Computed values

At the r2SCAN level, CdRh (space group #221) shows a mass per unit volume of 10.98 g/cm^3, an E_hull (compound itself excluded from the hull) of 36 meV atom⁻¹, a cohesive energy per atom of 3.37 eV/atom and a density of states at the Fermi level of 0.60 per eV per atom.
At the r2SCAN level, CoMnN4Si2 (space group #5) shows a maximum magnetic moment on an individual atom of 3.74 μ_B, a magnetization of 0.00 T and an energetic preference for ferromagnetism over the lowest-lying alternative ordering of -292 meV per magnetic atom.
At the HSE06 level, Lu2CI2 (space group P3m1) shows a theoretical electronic band gap of 1.15 eV.
At the r2SCAN+U fit to orders, Monte Carlo level, F4Fe2Te (space group #139) (transition: Néel) shows a Néel temperature TN from a fit to the energies of magnetic orderings of 411 K.
According to r2SCAN, CsFeF4 (space group P-62m) has an E_form of -2.83 eV/atom.
According to PBE, AlB2-type zirconium boride has a mass per unit volume of 6.07 g/cm^3, a cohesive energy per atom of 7.25 eV/atom and a density of states at the Fermi level of 0.10 per eV per atom. In the lab, it shows a density of 6.17 g/cm³ (298 K) and a cohesive energy of 484.15 kcal/mol, or 6.9983 eV per atom (derived from the formation enthalpy).
According to r2SCAN+rVV10, tetragonal bismuth iron oxide has a maximum magnetic moment on an individual atom of 3.60 μ_B, a magnetization of 0.00 T and an energetic preference for ferromagnetism over the lowest-lying alternative ordering of -202 meV per magnetic atom. As measured, BiFeO3 (R3c) has an ordered moment of 3.8 μB (for Fe, approximate) and a saturation magnetisation of 0.0146 T (nanostructure, 300 K, weak ferromagnetism, nanocrystalline film, from hysteresis loop).
According to r2SCANh, copper iron disulfide (space group #122) has an energy gap at the r²SCANh level of 1.31 eV and a ΔEg (smallest vertical gap minus band gap, r²SCANh) of 0.17 eV. Experiment gives it a band gap of 0.53 eV.
According to PBE, ErIr4B4 (space group P42/nmc) has a modulus of rigidity (G) of 95.5 GPa and a modulus of elasticity of 255 GPa.
At the LAK level, BeLiP (space group #62) shows an E_form of -0.59 eV/atom.
According to r2SCAN+U, AgF5Fe2O (space group #74) has a magnetization M of 0.00 μ_B/atom.
According to PBE, Bi3CsHg4 (space group #123) has a magnetization M of 0.00 μ_B/atom.
At the r2SCAN level, CoFeSc (space group #74) shows a maximum magnetic moment on an individual atom of 2.65 μ_B, a magnetization of 0.84 T and a magnitude of the spin polarization at the Fermi level of 32 %.
At the r2SCAN level, alpha-manganese monoselenide (space group #225) shows a maximum magnetic moment on an individual atom of 4.37 μ_B, a magnetization of 0.00 T and an energetic preference for ferromagnetism over the lowest-lying alternative ordering of -94 meV per magnetic atom.
According to HSE06, Cs4F5K (space group #166) has an E_form of -2.69 eV/atom.
According to HSE06, La2MgO6Zr (space group #14) has an average volume per atom of 13.2 Å³/atom.
At the PBEsol against the same mixture relaxed again level, CaMnTc2O6 (space group R3) (compare: mixture) shows a PBEsol energy relative to the mixture of competing phases of 118 meV atom⁻¹.
At the HSE06 level, AlFLi6MoO7 (space group #216) shows a theoretical electronic band gap of 1.20 eV.
At the r2SCAN+rVV10 level, RbBrF2 (space group I4/mcm) shows an average volume per atom of 21.7 Å³/atom.
According to r2SCAN, Cs2KO14Si4U2 (space group #65) has a mass per unit volume of 4.89 g/cm^3, an E_hull (compound itself excluded from the hull) of 6 meV atom⁻¹, a cohesive energy per atom of 6.18 eV/atom and a density of states at the Fermi level of 0.26 per eV per atom.
At the r2SCAN+U level, manganous oxide (space group #205) shows a maximum magnetic moment on an individual atom of 3.95 μ_B, a magnetization of 0.00 T and an energetic preference for ferromagnetism over the lowest-lying alternative ordering of -199.4 meV per magnetic atom. As measured, MnO (Fm-3m) has an ordered moment of 4.79 μB (for Mn).
At the r2SCAN+U+rVV10 level, LaMoO3 (space group #62) shows a magnetization M of 0.00 μ_B/atom.
At the r2SCAN level, Mg2O4V (space group #74) shows a maximum magnetic moment on an individual atom of 0.76 μ_B, a magnetization of 0.00 T and an energetic preference for ferromagnetism over the lowest-lying alternative ordering of -14 meV per magnetic atom.
At the the study of doping limits (r2SCAN+rVV10, against HSE06's band edges) level, Cs5AuAs2 (space group R-3m) shows an n-type pinning energy below the CBM of 0.75 eV.
At the r2SCAN level, Cl6Na3V (space group #14) shows a maximum magnetic moment on an individual atom of 1.74 μ_B, a magnetization of 0.00 T and an energetic preference for ferromagnetism over the lowest-lying alternative ordering of -3 meV per magnetic atom.
According to r2SCAN, BaGdMoO4 (space group #63) has a theoretical Eg (direct) of 1.07 eV.
At the optB86b-vdW level, IOsSe (space group #14) shows a magnetization M of 0.00 μ_B/atom.
According to HSE06, SrP2O6 (space group Fdd2) has a theoretical Eg (direct) of 7.43 eV, a mass per unit volume of 3.00 g/cm^3 and an E_hull (compound itself excluded from the hull) of 15 meV atom⁻¹. As measured, SrP2O6 (amorphous) has a density of 3.2 g/cm³.
At the r2SCAN level, AlB4VW2 (space group #47) (NSP calculation) shows a modulus of rigidity (G) of 181 GPa and a modulus of elasticity of 447 GPa.
At the r2SCAN level, Th2Be2C (space group R-3m) shows an E_form of -0.10 eV/atom.
According to r2SCAN+rVV10, ruthenium oxide (space group #11) (NSP calculation) has an average volume per atom of 11.1 Å³/atom. Experiment gives RuO2 (P42/mnm) a volume of 10.45 Å³/atom (diffraction).
According to r2SCAN+D4, ZnC2O4Cl2 (space group P-1) has a magnetization M of 0.00 μ_B/atom.